Benchmark for Sr2PbO4 (Pbam)

Band gap. Calculations give 1.87 eV with DFT (r2SCAN), 1.20 eV with RPBE, 2.60 eV with HSE06@PBE, 1.85 eV with r²SCAN+D3(BJ), 2.63 eV with hybrid DFT (HSE06), 2.97 eV with GW (G₀W₀@r²SCAN), 1.41 eV with DFT (PBE), 1.44 eV with DFT-LDA, 2.64 eV with mBJ, 3.45 eV with DD-r²SCANH with spin-orbit coupling, 3.01 eV with G₀W₀@r²SCAN, 1.48 eV with DFT (PBEsol), 2.47 eV with GW (G₀W₀@PBEsol) and 3.32 eV with PBE0@PBE. In the lab it is 1.75 eV (optical gap, roughly, at room temperature, by diffuse reflectance, on a powder).

Formation energy. Calculations give -2.046 eV/atom with DFT (PBE), -2.14 eV/atom with DFT (PBEsol), -2.225 eV/atom with MACE-MPA-0 (machine-learned potential), -2.051 eV/atom with hybrid DFT (HSE06), -2.338 eV/atom with r²SCAN+rVV10 and -2.272 eV/atom with DFT (r2SCAN). In the lab it is -1565 kJ/mol, or -2.317 eV/atom (formation enthalpy, powder, 298.15 K, isoperibol solution calorimetry in 6M HCl).

Volume. Calculations give 15.49 Å³/atom with r²SCAN+rVV10, 16.17 Å³/atom with DFT (PBE), 17.01 Å³/atom with RPBE, 15.55 Å³/atom with hybrid DFT (HSE06), 16.23 Å³/atom with PET-OMat-S (machine-learned potential), 15.68 Å³/atom with DFT (r2SCAN), 16.12 Å³/atom with MACE-MPA-0 (machine-learned potential), 15.52 Å³/atom with PET-MAD-S 1.6+D3(BJ) (machine-learned potential), 15.47 Å³/atom with DFT (PBEsol) and 15.6 Å³/atom with r²SCAN+D3(BJ). Measurements give 15.47 Å³/atom (diffraction).